compound  space group  case  method  remark  result  experiment
Cu2Zn4GeSi  P-6m2  on the lattice of Rh2Zn4GeSi  SOGGA  -  density of states within about 0.2 eV of the Fermi energy 0.306 states/eV per atom  -
PdPt$_{5}$Ag$_{2}$  #71  uniaxial [001] strain of -1.6%  PBEsol  -  cell volume per atom 15 Å3/atom  -
hexagonal vanadium diboride  -  -  LDA  -  density of states within about 0.4 eV of the Fermi energy 0.408 states/eV per atom  -
Ba$_{2}$AgO$_{3}$  #71  -  GAM  -  theoretical band gap 0.0 eV  -
ordered Nb$_{0.4}$Ta$_{0.6}$  #12  -  HSE06  -  density of states within about 0.2 eV of the Fermi energy 1.100 states/eV per atom  -
KNO$_{2}$ (potassium nitrite)  #8  -  HSE06  -  cell volume per atom 19 Å3/atom  volume = 18.41 Å³/atom (diffraction)
Ti3Ga  Pm-3m  -  PBEsol  doubtful  average Fermi velocity 2.068 10⁵ m/s  -
YZrBi  I4/mmm  -  TM  -  theoretical band gap 0.0 eV  -
Li$_{2}$ZnF$_{4}$  #139  -  B3PW91  -  theoretical E$_{g}$^dir 7.999 eV  -
ordered Hf$_{0.5}$Zr$_{0.5}$SeTe  #164  -1% biaxial strain parallel to (0001)  rVV10  -  density of states within about 0.2 eV of the Fermi energy 0.276 states/eV per atom; strain energy per atom 1.928 meV/atom; mean in-plane stress (negative in compression) -0.999 GPa  -
Zr2SSe2Te  Pm  -  vdW-DF3-opt2  -  theoretical band gap 0.0 eV  -
Pt$_{3}$MoSe$_{2}$Te$_{6}$  #156  -  r2SCAN+rVV10  -  a-axis lattice constant 3.698 Å; c-axis length 25.03 Å; crystal density 8.987 g/cm3; ⟨d$_{NN}$⟩ 2.677 Å  -